DFT-PBEsol predicts that PtCuAl (P3m1) has a bulk modulus B of 169 GPa.
MACE-MPA-0+D3(BJ) (machine-learned potential) gives ScIn2GaO6 (R3) a bulk modulus B of 168 GPa.
PET-MAD-S 1.6 (machine-learned potential) predicts that GeSn3 (P-4m2) has a bulk modulus B of 44 GPa.
DFT-PBE gives BiSb (Fm-3m) a bulk modulus B of 51 GPa.
PET-OMat-S+D3(BJ) (machine-learned potential) predicts that ZnCdGa4Se8 (C2) has a bulk modulus B of 40 GPa.
DFT-PBEsol gives cubic CsGeBr3 a bulk modulus B of 27 GPa.
SevenNet-l3i5+D3(BJ) (machine-learned potential) gives W2SiGeO8 (Pm) (remark: doubtful: it relaxed to a cell whose proportions differ from the given one's by over 8%) a bulk modulus B of 244 GPa.
MACE-MPA-0 (machine-learned potential) predicts that MnFeNi6 (P4/mmm) has a bulk modulus B of 197 GPa.
PET-OMat-S (machine-learned potential) gives Zn3STe2 (P3m1) a bulk modulus B of 48 GPa.
r2SCAN+rVV10 predicts that fcc Au has a bulk modulus B of 166 GPa. Measurements on it find a bulk modulus of 167 GPa (fcc, ultrasonic).
DFT-r2SCAN predicts that S (P3221) has a bulk modulus B of 12 GPa. Experiment gives S (orthorhombic, Fddd) a bulk modulus of 7.7 GPa.
MACE-MPA-0 (machine-learned potential) gives SiGeO4 (Cmmm) a bulk modulus B of 246 GPa.